First-principles data

According to optB88-vdW, ZnSO4·7H2O (No. 19) has a G_iso of 11.6 GPa, an isotropic Young's modulus of 30.7 GPa, an orientation-averaged Poisson's ratio of 0.325, an elastic tensor component C11 of 41.7 GPa, an elastic tensor component C12 of 24.1 GPa and an elastic tensor component C13 of 23.9 GPa.

At the vdW-DF3-opt2 level, YMO (No. 185) shows a theoretical direct band gap of 0.59 eV. As measured, it has an optical gap of 1.28 eV (hexagonal, single crystal, 298 K, absorption edge).

According to vdW-DF2, hauerite (manganese disulfide) (No. 205) has a formation energy of -0.49 eV per atom. When it is measured, the formation enthalpy is -53.5 kcal/mol (298 K).

At the PBE0 level, aluminum shows a compression modulus of 84 GPa. Measurements on it find a bulk modulus of 72 GPa (approximate value).

At the r2SCAN+D3 level, epsilon-Cu3Sn (Cmcm) shows an atomic volume of 13.7 Å^3/atom. Measurements on it find a volume of 14.29 Å³/atom (293 K, diffraction).

According to r2SCANh, potassium dimolybdate (No. 2) has a theoretical band gap of 4.71 eV.

At the HSE level, orthorhombic lanthanum scandate (No. 62) shows a formation energy of -3.68 eV per atom.

At the HSE level, Mg7Si4O14(OH)2 (No. 5) shows a formation energy of -2.70 eV per atom.

At the optB88-vdW level, alpha-quartz GeO2 (P3121) shows a lattice parameter along the a axis of 4.969 Å and a lattice parameter c of 5.720 Å. In the lab, GeO2 (P3121) shows a = 4.987, c = 5.652 Å (alpha-quartz type, 300 K, diffraction).

At the HSE06+D3 level, SmScO3 (Pnma) shows a G_iso of 95.2 GPa, an isotropic Young's modulus of 244 GPa, an orientation-averaged Poisson's ratio of 0.283, an elastic tensor component C11 of 331 GPa, an elastic tensor component C12 of 127 GPa and an elastic tensor component C13 of 141 GPa.

At the BEEF-vdW level, vacancy-ordered double perovskite cesium hexabromotellurate shows a lattice parameter along the a axis of 11.453 Å. As measured, it has a = 10.888 Å.

At the revPBE+D3 level, perovskite yttrium orthoferrite (remark: without LO-TO splitting) shows a top zone-centre optical mode of 563 cm-1.

According to r2SCANh, monoclinic bismuth manganite (No. 15) has a theoretical band gap of 1.30 eV. Experiment gives BiMnO3 (C2/c) a band gap of 0.9 eV (monoclinic distorted perovskite, powder, soft X-ray emission and absorption).

According to rVV10, cesium thiocyanate (No. 62) has a theoretical band gap of 4.12 eV.

At the r2SCAN0 level, gallium(III) arsenide (geometry optimized with r2SCAN) shows a theoretical direct band gap of 2.20 eV. Experimentally, it has a band gap of 1.35 eV (ZnS type, 298 K).

According to AM05, Sr2CaWO6 (P21/c) has an atomic volume of 13.8 Å^3/atom. As measured, Sr2CaWO6 (P21/c) has a volume of 13.84 Å³/atom (293 K, diffraction).